DFT results

With DFT (LDA), we obtain for GeSb2S4 (space group R3m) (-1% uniaxial strain along [0001]) a volume of 21.5 Å³ per atom. With DFT-PBEsol, we obtain for CdZnSe2 (space group P3m1) a lowest zone-center optical phonon frequency (negative if imaginary) of 40.26 cm⁻¹. With MS2, we obtain for a sheet of SnSSe (+2.25% uniaxial strain in its plane, at right angles to a shortest lattice vector) a VBM depth below vacuum of 6.35 eV. Calculations on Ti8C5 (space group R-3m) (+1% biaxial strain in the (0001) plane) with PET-OMAD-S (machine-learned potential) yield a volume of 12.2 Å³ per atom. With DFT-PBE, we obtain for TaCrCo2B2 (space group P-62m) a magnetic moment of 0.34 μB/atom. With DFT-PBE, we obtain for TaZn2 (space group Fd-3m) (-0.5% uniaxial strain along [111]) a DOS at the Fermi level of 0.388 states/eV per atom, an energy difference ΔE with respect to the unstrained lattice of 0.341 meV per atom and a σ (uniaxial, tension positive) of -1.191 GPa. Calculations on the molybdenum nickel carbide Mo₆Ni₁₁C₅ (space group No. 12) with DFT-PBE yield a maximum site-projected spin moment of 0.000 μ_B. Calculations on β-AlNi (ε_biax = +1% in the (001) plane) with DFT-r2SCAN yield a lowest zone-center optical phonon frequency (negative if imaginary) of 303.4 cm⁻¹. With GW (G0W0@PBE), we obtain for 1T-HfS₂ ([11̄00]–[112̄0] shear strain: +1.12%) a calculated lowest direct band-gap energy E_dir of 2.821 eV. Experimentally, InP (F-43m) has a transverse speed of sound of 3.08 km/s. Experimentally, InP (zincblende, F-43m) has a Debye temperature of 321 K (300 K). Calculations on wurtzite InP (space group P63mc) with DFT-r2SCAN yield a transverse sound velocity vt of the polycrystalline aggregate of 2.698 km s⁻¹ and a Debye temperature (elastic) of 303.3 K. With SCAN, we obtain for ordered CdSe₀.₅S₀.₅ (space group No. 115) (ε_biax = +1.5% in the (001) plane) an energy difference ΔE with respect to the unstrained lattice of 1.513 meV per atom and an average in-plane stress (tensile positive) of 0.597 GPa. As measured, unstrained HfSiO4 (I41/amd) has a volume of 10.73 Å³/atom (diffraction). Calculations on HfSiO₄ (space group No. 4) (ε_biax = -1% in the (001) plane) with DFT-PBEsol yield a volume of 20.4 Å³ per atom. Calculations on the niobium tungsten selenide NbW₃Se₈ (space group No. 25) (uniaxially strained by -1% along [100]) with GFN1-xTB (tight binding) yield an electronic density of states near the Fermi level (within about 0.4 eV) of 0.304 states/eV per atom, an energy difference ΔE with respect to the unstrained lattice of 0.839 meV per atom and a σ (uniaxial, tension positive) of -1.552 GPa. Calculations on ordered Zr₀.₅Hf₀.₅N (space group No. 59) with rSCAN yield an electronic density of states near the Fermi level (within about 0.2 eV) of 0.304 states/eV per atom. Calculations on Sc₂LaS₄I (space group No. 123) (uniaxially strained by -3% along [100]) with HSE03 yield a calculated lowest direct band-gap energy E_dir of 1.337 eV. Calculations on the strontium calcium hafnium oxide SrCaHf₂O₆ (space group No. 123) with DFT-r2SCAN yield a formation enthalpy of -3.55 eV atom⁻¹. Calculations on the lead titanium tin oxide Pb₃Ti₂SnO₉ (space group No. 123) (pressurized to 3 GPa) with DFT-PBEsol yield a volume of 12.4 Å³ per atom. With DFT (LDA), we obtain for Ta2Si2CGe3 (space group Cmm2) (at 8 GPa) a lattice parameter a of 8.670 Å, a unit-cell edge length b of 15.65 Å, a c-axis lattice parameter of 3.421 Å, a ρ of 9.271 g/cm³, an average nearest-neighbor distance ⟨dNN⟩ of 2.280 Å and a shortest Ge–neighbor distance in the first coordination shell of 2.450 Å. With DFT-PBEsol, we obtain for kagome Sn₆Mn₆Lu a magnetic moment of 0.98 μB/atom. With DFT (LDA), we obtain for the tin silicide SnSi₅ (space group No. 11) (ε_biax = +1% in the (001) plane) an energy difference ΔE with respect to the unstrained lattice of 2.329 meV per atom and an average in-plane stress (tensile positive) of 1.744 GPa. Calculations on Sc3Ga2N5 (space group I4/mmm) with DFT-r2SCAN yield a calculated band gap of 0.60 eV. With DFT (LDA), we obtain for the indium yttrium aluminum nitride In₄YAl₃N₈ (space group No. 8) (remark: doubtful: it includes the strain energy of another functional's geometry) a formation enthalpy of -0.90 eV atom⁻¹. Calculations on HfTi5N6 (space group P2/m) with GFN1-xTB (tight binding) yield a lowest zone-center optical phonon frequency (negative if imaginary) of 109.6 cm⁻¹. With MACE-MPA-0+D3(BJ) (machine-learned potential), we obtain for KSbS2 (space group R-3m) a VRH shear modulus G of 21.38 GPa, a Hill-averaged Young's modulus of 55.07 GPa, an elastic modulus C11 of 76.35 GPa, an elastic modulus C12 of 28.07 GPa, an elastic modulus C13 of 31.14 GPa and an elastic modulus C33 of 58.25 GPa.